Computed values

r²SCAN predicts that a (100)-oriented monoclinic Zn₉Ga₄Te₁₁ surface (space group Pm) has a surface energy of 0.34 J/m^2. r²SCAN predicts that tetragonal LiTaNb₂HO₃ (space group P4/mmm) has a net magnetization of 0.00 μB per atom. r2SCAN+U gives double perovskite lanthanum nickel manganite (space group P2₁/c) an electron density-of-states effective mass of 1.09 mₑ, a density of states effective mass of holes m_dh of 1.48 mₑ, a minimum CB to CB+1 separation ΔE_min around the CBM of 0.00 eV, an electron effective mass in the lightest direction of 1.09 mₑ, an effective electron mass m_n* in the direction of largest mass of 1.62 mₑ and an energy of the lowest opposite-spin conduction state above the conduction band minimum of 1.04 eV. DD-r2SCANH with spin-orbit coupling predicts that hexagonal gallium nitride has a DD-r²SCANH E_g(min. direct) − E_g(fundamental) of 0.00 eV. r2SCAN+rVV10 predicts that trigonal LiLuMg₂Cd₄Te₈ (space group P3̄m1) has an average volume per atom of 32.6 Å3/atom. r2SCAN+rVV10 predicts that a (001)-oriented orthorhombic Zn₄Sb₂Te₃ surface (space group P2₁2₁2) has a surface energy of 0.50 J/m^2. r²SCAN gives tetragonal Nb₄NiGe (space group I422) an average volume per atom of 16.3 Å3/atom. HSE06 gives La3Cu3BiSb3 (space group C2) a calculated bandgap energy of 0.52 eV. r²SCAN gives a (321)-oriented tetragonal LiMg₄Cd₂Ga surface (space group I4/mcm) a vacuum work function of 3.70 eV. r²SCAN gives Zn2AuAlTe4 (space group I-42m) a rigidity modulus of 23 GPa and an E of 60 GPa. GGA-PBEsol predicts that tetragonal Ti₄MoC₅ (space group I4/m) has a net magnetization of 0.00 μB per atom. Experimentally, La3Se4 (I-43d) has a volume of 26.45 Å³/atom (diffraction). r²SCAN gives cubic La₃Se₄ (space group I4̄3d) an average volume per atom of 26.9 Å3/atom. Boltzmann equation in r2SCAN gives orthorhombic YbMgB₂₄C₄ (space group Imm2) (temperature: 300) a κ_l,avg (300 K, phonon BTE, r2SCAN) of 30.17 W m⁻¹ K⁻¹, a lattice contribution to the thermal conductivity along the least conducting axis at 300 K, calculated by solving the BTE with the r²SCAN functional of 17.69 W m⁻¹ K⁻¹, an anisotropy factor κ_lat(max)/κ_lat(min) at T = 300 K from the BTE with the r2SCAN meta-GGA of 2.13, a mean relative phonon linewidth at 300 K (BTE, r2SCAN) of 0.25 % and a fractional contribution of intermode tunnelling to κ_ph at T = 300 K from the phonon Boltzmann equation in r2SCAN of 1.61 %. HSE06 predicts that HfZrO4 (space group Cmmm) has a calculated smallest valence-to-conduction band separation at the same k-point of 5.30 eV and a calculated energy gap including spin-orbit interaction of 5.30 eV. GGA-PBEsol gives monoclinic Li₂MgSc₄Si₈O₂₄ (space group C2/m) a density of 2.98 g/cm3 and a formation energy with respect to competing phases of 29 meV atom⁻¹. In experiments on GeI2 (P-3m1), the cohesive energy is 2.31 eV per atom (heats of formation). r2SCAN+rVV10 predicts that CdI2-type GeI2 (space group P-3m1) has a density of 5.09 g/cm3, a formation energy with respect to competing phases of -42 meV atom⁻¹ and an energy of cohesion of 2.63 eV/atom.